NH4Se3F (space group P-1, no. 2) / r2SCAN+D4 / average volume per atom: 14.7 A^3/atom
CsKP3 (space group Fmmm, no. 69) / LAK / average volume per atom: 32.8 A^3/atom
Cs3MnCl5 (space group I4/mcm, no. 140) / r2SCAN+rVV10 / average volume per atom: 33.6 A^3/atom
BaNiO2 (space group I212121, no. 24) / r2SCAN+U / average volume per atom: 16.6 A^3/atom; vs observed: BaNiO2 (Cmcm): volume 15.66 Å³/atom (diffraction)
BeIn2S4 (space group Fd-3m, no. 227) / r2SCANh / average volume per atom: 19.7 A^3/atom
La5CoGe3 (space group P63/mcm, no. 193) / r2SCAN / average volume per atom: 28.1 A^3/atom
HfIrSi (space group Pnma, no. 62), no spin / r2SCAN / average volume per atom: 15.7 A^3/atom
Pb2(BF4)F3 (space group Fdd2) / PBE / average volume per atom: 18.9 A^3/atom
Lu3O4Cl (space group P4/mmm, no. 123) / r2SCAN / average volume per atom: 15.8 A^3/atom
Ba3MnSbF5 (space group P4/nmm, no. 129) / r2SCAN+U / average volume per atom: 22.0 A^3/atom
Y2RuIrGa2 (space group Pmc21, no. 26) / PBE / average volume per atom: 19.2 A^3/atom
MgSe2 (space group Pnnm, no. 58) / r2SCAN+rVV10 / average volume per atom: 22.9 A^3/atom
Dy4Te3S4 (space group C2/m, no. 12) / r2SCAN / average volume per atom: 27.7 A^3/atom
TlVCl3 (space group P63/mmc, no. 194) / r2SCAN+U+rVV10 / average volume per atom: 24.4 A^3/atom
Rb3Ag2Cu2O8 (space group P-1) / r2SCAN / average volume per atom: 17.4 A^3/atom
Na2NiSnO4 (space group P2/m) / r2SCAN / average volume per atom: 11.2 A^3/atom
lead chloroiodide (space group Pnma, no. 62) / HSEsol / average volume per atom: 30.3 A^3/atom
FeRhS4 (space group P21/c, no. 14) / r2SCAN / average volume per atom: 14.3 A^3/atom
TlCd2SbTe4 (space group R-3m, no. 166) / r2SCAN+rVV10 / average volume per atom: 34.5 A^3/atom
copper thiochromite (space group C2/m, no. 12) / PBE / average volume per atom: 16.1 A^3/atom; vs observed: CuCr2S4 (Fd-3m): volume 16.86 Å³/atom (diffraction)
rubidium trichloromanganate (space group Imma, no. 74) / r2SCAN+U / average volume per atom: 33.7 A^3/atom
GdNi (space group Cmcm, no. 63) / PBE / average volume per atom: 20.6 A^3/atom; vs observed: volume 20.66 Å³/atom (diffraction)
Pt2Be (space group Cmcm, no. 63) / r2SCAN / average volume per atom: 12.9 A^3/atom
B2 rubidium chloride / r2SCAN+rVV10 / average volume per atom: 29.4 A^3/atom; vs observed: RbCl (Fm-3m): volume 35.60 Å³/atom (diffraction)
barium magnesium rhenium oxide (space group Fm-3m, no. 225) / r2SCAN / average volume per atom: 13.2 A^3/atom; vs observed: volume 13.21 Å³/atom (diffraction)
spinel MnFe2O4 (space group Fd-3m) / PBE / average volume per atom: 10.8 A^3/atom; vs observed: volume 10.96 Å³/atom (diffraction)
Li7N2Br (space group Amm2, no. 38) / r2SCAN+rVV10 / average volume per atom: 12.7 A^3/atom
BiPd2O4 (space group P42/mmc, no. 131) / PBE / average volume per atom: 14.2 A^3/atom
KTbSe2 (space group R-3m) / PBE / average volume per atom: 29.8 A^3/atom
RbNaFe2O4 (space group P21) / r2SCAN / average volume per atom: 15.1 A^3/atom
B2 TaRu (space group Pm-3m) / PBEsol / average volume per atom: 15.5 A^3/atom; vs observed: volume 16.19 Å³/atom (diffraction)
Zr6FeSb2 (space group P-62m, no. 189) / r2SCAN / average volume per atom: 21.5 A^3/atom